Calculated properties

PBE+D3 gives tetragonal ordered Mg0.25Cd0.25Zn0.5O (I4/mmm) a volume of 10.9 Å³ per atom.

r2SCAN gives antifluorite Mg2Ge (Fm-3m) a volume of 21.4 Å³ per atom.

PBEsol predicts that orthorhombic CuSeO4 (Cmcm) has a longest distance from O to its first shell of neighbours of 1.703 Å.

revTPSS predicts that monoclinic ReMo2S6 (Cm) (-3% biaxial strain in the (001) plane) has a density of states within about 0.2 eV of the Fermi level of 0.339 states/eV per atom.

PBEsol predicts that Al3SbAs2 (I-4m2) (remark: doubtful) has a mean electronic relative permittivity of 10.64 and a long-wavelength refractive index (mean over directions) of 3.262.

r2SCAN+D3(BJ) predicts that cubic SiSe2 (Pa-3) has an energy of formation of -0.02 eV per atom. In the lab, SiSe2 (Ibam) shows a formation enthalpy of -180 kJ/mol, or -0.61 eV/atom (298 K, thermochemical tables).

rev-vdW-DF2 predicts that monoclinic ordered Sn0.5Ge0.5C (Cm) has a hole mass (harmonic mean over directions) of 0.393 m_e.

PBEsol predicts that trigonal ordered Sn0.75Si0.25 (P3m1) (-1.5% uniaxial strain along [0001]) has a mean transverse strain of 0.308 %.

PBEsol predicts that trigonal In5BN6 (P3m1) has a volume of 14.0 Å³ per atom.

PBE gives monoclinic Zr2HfCo6Si6 (C2/m) (+1.5% uniaxial strain along [100]) a longest distance from Si to its first shell of neighbours of 2.379 Å and a mean transverse strain of -0.393 %.

WC gives KNbO3 (Pm-3m) a volume of 12.6 Å³ per atom. Experimentally, KNbO3 (P4mm) has a volume of 12.98 Å³/atom (diffraction).

PBE gives monoclinic In2Pd3Ag3Au2 (Pm) (Pm order with 58% unlike pairs) (remark: doubtful: it includes the strain energy of another functional's geometry) an energy relative to the Pm order with 67% unlike pairs of 6.863 meV/atom.

PBE predicts that trigonal PbCa2H6 (P-3m1) has a shear modulus (Hill average) of 23.66 GPa, a Young's modulus (Hill average) of 58.66 GPa, an elastic constant C11 of 69.15 GPa, an elastic constant C12 of 19.92 GPa, an elastic constant C13 of 22.69 GPa and an elastic constant C33 of 69.21 GPa.

MACE-MPA-0 (machine-learned potential) gives trigonal In3CuAg2Au9 (P3m1) a volume of 21.0 Å³ per atom.

PBE gives hexagonal MnLaGe3 (P6_3/mmc) a lattice constant a of 6.224 Å and a lattice constant c of 5.751 Å.

PBEsol gives monoclinic Al2B3N4Sb (Cm) (on the lattice of Al2B3N4As) a mean distance to the nearest neighbour of 1.650 Å and a mean distance from the Sb site to its 2 nearest neighbours of 2.187 Å.

r2SCAN gives trigonal YGe2SbTe5 (P3m1) (remark: doubtful: it includes the strain energy of another functional's geometry) an energy of formation of -0.48 eV per atom.

PET-OMat-S (machine-learned potential) gives orthorhombic TaTiGe2Si2 (F222) (-2.25% uniaxial strain along [100], other dimensions held) an energy relative to the unstrained cell of 7.149 meV/atom and a uniaxial stress, positive in tension of -6.862 GPa.

MACE-MPA-0 (machine-learned potential) predicts that orthorhombic Cu2Co3 (Immm) (-0.8% uniaxial strain along [100]) has an energy relative to the unstrained cell of 0.477 meV/atom and a uniaxial stress, positive in tension of -1.709 GPa.

r2SCAN+rVV10 predicts that rhombohedral ordered Hf0.4Ti0.6O2 (R-3m) has a volume of 9.7 Å³ per atom.

PBE+U gives NaAgFe2O3 (P212121) a lattice constant a of 6.287 Å, a lattice constant b of 6.451 Å and a lattice constant c of 9.429 Å.

PET-OMat-S (machine-learned potential) gives a sheet of ordered WTe0.75S1.25 (-1.5% biaxial strain in its plane) an energy relative to the unstrained cell of 5.538 meV/atom and a mean in-plane stress, positive in tension of -1.821 N/m.

PBE predicts that orthorhombic Al3CrY (Pnma) has an energy of formation of -0.21 eV per atom.

SevenNet-l3i5 (machine-learned potential) gives InAl3O6 (Pm) a lowest optical phonon at the zone centre (negative if imaginary) of -88.03 cm⁻¹.

SevenNet-l3i5 (machine-learned potential) gives TiNbCo4 (F-43m) (+0.75% biaxial strain in the (001) plane) a volume of 12.6 Å³ per atom.

GFN1-xTB (tight binding) gives trigonal Al2InP2As (P3m1) (remark: without LO-TO splitting) a top optical phonon of 377 cm⁻¹.

SevenNet-l3i5 (machine-learned potential) gives HfZrTi2Si4 (Pm) (+1% biaxial strain in the (010) plane) a volume of 16.4 Å³ per atom.

LAK predicts that monoclinic Si2GeC (Cm) (at 4 GPa) has a density of states within about 0.2 eV of the Fermi level of 0.091 states/eV per atom.

r2SCAN gives δ′-NbN (P63/mmc) an elastic Debye temperature of 758.1 K. Experimentally, NbN (hexagonal epsilon-NbN, P63/mmc) has a Debye temperature of 738 K (ceramic, 300 K, from elastic constants, ultrasonic interferometry).

PET-OMAD-S+D3(BJ) (machine-learned potential) predicts that a sheet of ScSb3Se2Te4 (+1.2% uniaxial strain in its plane, at right angles to a shortest lattice vector) has an energy relative to the unstrained cell of 0.608 meV/atom and a uniaxial stress, positive in tension of 0.567 N/m.

LDA gives cubic perovskite MoBaO3 a volume of 12.7 Å³ per atom.

SevenNet-l3i5 (machine-learned potential) predicts that orthorhombic NbZrHf2O8 (Amm2) has a volume of 11.4 Å³ per atom.